Simulation summary

At the HSE06 level, MgGeN2 (space group Pca21) shows a calculated least direct gap of 4.09 eV and a calculated band gap with spin-orbit coupling of 4.09 eV. Experiment gives MgGeN2 (Pna21) a band gap of 4.28 eV (film, optical transmittance).
According to r2SCAN+U, Mg2FeSbO6 (space group R3) (remark: without scattering by spins) has a lattice thermal conductivity along a at 300 K by the Boltzmann equation in r2SCAN+U of 11.95 W/(m K), a lattice thermal conductivity along b at 300 K by the Boltzmann equation in r2SCAN+U of 11.95 W/(m K), a lattice thermal conductivity along c at 300 K by the Boltzmann equation in r2SCAN+U of 12.90 W/(m K), a lattice thermal conductivity in its best direction at 300 K by the Boltzmann equation in r2SCAN+U of 12.90 W/(m K) and a mean lattice thermal conductivity with one isotope of each element at 300 K by the Boltzmann equation in r2SCAN+U of 12.36 W/(m K).
According to r2SCAN+U, NiPt2O6 (space group C2/c) has a volume of 12.5 Å³ per atom.
According to Eliashberg theory (on r2SCAN's linear response, with PBEsol's spin-orbit correction), Ge2Te3 (space group R-3m) (spin-orbit: if heavy) has a logarithmic mean energy of the phonons that couple in r2SCAN, with any correction for spin-orbit coupling of 7.2 meV, a London penetration depth without defects in r2SCAN, with any correction for spin-orbit coupling of 72 nm, a coherence length without defects in r2SCAN, with any correction for spin-orbit coupling of 62 nm, a spread of the superconducting gap over the Fermi surface in r2SCAN, with any correction for spin-orbit coupling of 18 % and a product of λ and the phonons' mean square energy in r2SCAN, with any correction for spin-orbit coupling of 94 meV².
At the HSE06 level, K3Ni2SbO6 (space group P6322) shows a highest vibration at Γ, without the longitudinal shift, in HSE06 of 625 cm⁻¹.
At the r2SCAN+rVV10 level, the (10-1) surface of Rb2HgZn2GeTe6 (space group C2/c) (remark: perhaps lowered by a distortion) shows a surface energy of 0.33 J/m².
According to r2SCANh, InAl2As3 (space group P-4m2) has a net magnetic moment of 0.00 μB per atom.
At the r2SCAN+rVV10 level, the (001) face of YPSe4 (space group P-1) shows a surface energy of 0.13 J/m².